First-principles data

Calculations on Hf2Ti7 (space group Amm2) with LDA yield a mean atomic volume of 16.9 A^3/atom.
Measurements on SiO2 (P3221) find a volume of 12.56 Å³/atom (diffraction). Calculations on SiO2 (space group Pna21) with PBE yield a mean atomic volume of 15.5 A^3/atom.
Calculations on Ag4Te3 (space group R-3m) with PET-MAD-S 1.6 (machine-learned potential) yield a mean atomic volume of 24.9 A^3/atom.
With MACE-MPA-0 (machine-learned potential), we obtain for HfZr2TaO8 (space group I-42m) a mean atomic volume of 11.4 A^3/atom.